Computed values

Compound & Symmetry & Case & Theory & Remark & Result & experiment \\
\hline
CdZnS2 & P-4m2 & +2.25% biaxial strain in the (001) plane & DFT (PBEsol) & - & lowest optical-branch frequency at the BZ center (negative for an imaginary mode) 70.05 1/cm; mean electronic dielectric constant ε$_{∞}$ 6.286; long-wavelength index of refraction (isotropic average) 2.507 & - \\
Cr2 Sc3 Si3 & Cmcm & - & DFT (PBE) & - & formation energy -0.55 eV/atom & - \\
C2 Co3 Cu3 Mg2 & P$\bar{4}$m2 & - & MACE-MPA-0 (machine-learned potential) & - & lowest optical-branch frequency at the BZ center (negative for an imaginary mode) 64.62 1/cm & - \\
Li1 S2 Sb1 & R$\bar{3}$m & - & DFT (PBEsol) & - & mean atomic volume 19.8 Å^3/atom & - \\
Cd3SeTe2 & P3m1 & - & r2SCAN meta-GGA & - & computed lowest direct bandgap 0.732 eV & - \\
Hf3 Ti1 W8 & R3m & [0001] axis strained by +1.6%, remaining dimensions unchanged & DFT (PBE) & - & computed energy gap 0.00 eV & - \\
Ga1 In1 Se1 Te1 & R3m & +1.5% (0001) biaxial strain & B3LYP & doubtful: the step to a band edge, which was taken from another method's bands, may not hold here & computed lowest direct bandgap 0.366 eV & - \\
Pb$_{2}$ZrTiO$_{6}$ (lead zirconate titanate 50/50) & Amm2 & - & DFT (PBE) & - & lowest optical-branch frequency at the BZ center (negative for an imaginary mode) 26.14 1/cm; mean electronic dielectric constant ε$_{∞}$ 6.262; long-wavelength index of refraction (isotropic average) 2.502 & PbZr0.5Ti0.5O3 (alloy, P4mm): refractive index 2.54 (film, ellipsometry at 633 nm); PbZr0.5Ti0.5O3 (perovskite, P4mm): electronic permittivity 5.64 (film, spectroscopic ellipsometry) \\
Ge1 Si1 & P6$_{3}$/mmc & - & optB86b-vdW & doubtful & near-Fermi-level density of states (DOS, window half-width ≈ 0.2 eV) 0.339 states/eV per atom & - \\
BaSrHf2Pd4Bi4 & R3m & - & PET-OMat-S (machine-learned potential) & - & G$_{VRH}$ 25.53 GPa; VRH-averaged elastic modulus E 66.57 GPa; elastic constant C$_{11}$ 108.6 GPa; elastic constant C$_{12}$ 47.30 GPa; elastic constant C$_{13}$ 35.57 GPa; elastic constant C$_{33}$ 70.90 GPa & - \\
C4 Hf3 Mo3 Si2 & P$\bar{3}$m1 & - & DFT (PBE) & - & formation energy -0.51 eV/atom & - \\
Fe1 Mn1 Ni4 Pt2 & C2/m & - & DFT (PBEsol) & - & near-Fermi-level density of states (DOS, window half-width ≈ 0.2 eV) 0.735 states/eV per atom; spin polarisation near the Fermi level -38.85 %; highest spin moment of any atom 3.397 μB & - \\
Al1 Ga1 In1 P3 & Cm & - & DFT (PBE) & - & direction-averaged hole mass m$_{h}$ (harmonic mean) 0.292 m_e & - \\
AlC & P63/mmc & - & DFT (PBEsol) & without LO-TO splitting & highest phonon wavenumber at q = 0 (without LO–TO splitting) 657 1/cm & - \\
As4 Ga6 P1 Sb1 & R3 & - & PET-OMAD-S (machine-learned potential) & - & G$_{VRH}$ 35.96 GPa; VRH-averaged elastic modulus E 90.34 GPa; elastic constant C$_{11}$ 115.0 GPa; elastic constant C$_{12}$ 43.53 GPa; elastic constant C$_{13}$ 26.07 GPa; elastic constant C$_{33}$ 133.9 GPa & - \\
Mo2 S3 Se1 & P3m1 & - & DFT-LDA & - & computed lowest direct bandgap 1.136 eV & - \\